ScInGaAlO6 (R3), In_Al^0, 40-atom cell by DFT-r2SCAN → calculated max. energy gap near E_F 3.744 eV, calculated E_gap (HOMO-LUMO) 3.744 eV
TiS2 (P-3m1), 2D sheet, 5 layers by RPBE → work function Φ 5.7 eV
WMoTe4 (Pmma) by vdW-DF2 → electron band mass 0.74 m_e
BiSb3Se3Te3 (Cm), 2D sheet, 2 layers by HSE06@PBE (remark: doubtful) → electron affinity χ 4.2 eV
SnGeSi3 (R3m), Al_Si (site 2 of 6), 1 in 18 by rev-vdW-DF2 (remark: doubtful: it includes the strain energy of another functional's geometry) → substitutional energy 0.1 eV
Sn3C2Ge (P3m1), B substituting for C (site 1 of 4), 8.33% B by DFT (LDA) → near-Fermi-level density of states (DOS, window half-width ≈ 0.4 eV) 0.121 states/eV per atom
GeSe2, (110) film, about 7 Å thick by RPBE+D3 → work function Φ 4.7 eV
chalcopyrite CuAlS2 (I-42d) by PBE+D3(BJ) → volume 18 A^3/atom [expt.: volume 18.38 Å³/atom (diffraction)]